When AlAs is calculated with SCAN, the calculated widest gap near the Fermi level is 1.750 eV and the calculated gap between filled and empty levels is 1.750 eV. In experiments on it, the band gap is 2.16 eV.
When a neutral N vacancy (site 8 of 8) in In2Ga5AlN8 in Pm, No. 6 (32-atom supercell) is calculated with r2SCAN+D4, the calculated widest gap near the Fermi level is 1.019 eV and the calculated gap between filled and empty levels is 0.000 eV.
When N substituting for O (next to 1 Si) in Hf2GeSiO8 in I-4m2 (12.5% N) is calculated with PBE0@PBE, the calculated widest gap near the Fermi level is 2.983 eV, the calculated gap between filled and empty levels is 2.704 eV, the net spin moment of the cell is 1 μB and the largest spin moment on one atom is 0.277 μB.
We ran rev-vdW-DF2 on Mg substituting for Cd in CdCl2 in C2/m (1 in 12) and found that its calculated widest gap near the Fermi level is 3.328 eV and its calculated gap between filled and empty levels is 3.328 eV. In experiments on undoped CdCl2 (R-3m), the band gap is 6.4 eV (single crystal, near-normal-incidence reflectance).
When As substituting for Se (site 3 of 6) in Sb4S3Se3 in Pm (16.7% As) is calculated with SCAN, the calculated widest gap near the Fermi level is 0.654 eV and the calculated gap between filled and empty levels is 0.000 eV. Experimentally, Sb4S3Se3 (alloy, Pnma) has a band gap of 1.33 eV (nanostructure, optical absorption).
When a Ni atom occupying a Zn lattice site in MgCdZnO3 in Cm, No. 8 (substituted fraction x = 1/6) is calculated with DFT-HSE06, the calculated widest gap near the Fermi level is 1.625 eV, the calculated gap between filled and empty levels is 1.625 eV, the net spin moment of the cell is 2.001 μB and the largest spin moment on one atom is 1.719 μB.
We ran DFT (LDA) on Bi substituting for S in Hf2SSe3 in P-3m1 (1 in 6) and found that its calculated widest gap near the Fermi level is 0.340 eV and its calculated gap between filled and empty levels is 0.000 eV. In experiments on undoped Hf2SSe3 (alloy, P-3m1), the band gap is 1.35 eV (300 K, optical absorption edge).
When a Cr atom occupying a Mo lattice site in WMoS2Se2 in P-6m2, No. 187 (substituted fraction x = 1/4) is calculated with DFT-PBE (remark: doubtful), the calculated widest gap near the Fermi level is 0.784 eV and the calculated gap between filled and empty levels is 0.784 eV. As measured, WMoS2Se2 (alloy, P63/mmc) has an optical gap of 1.74 eV (nanostructure, UV-Vis absorbance).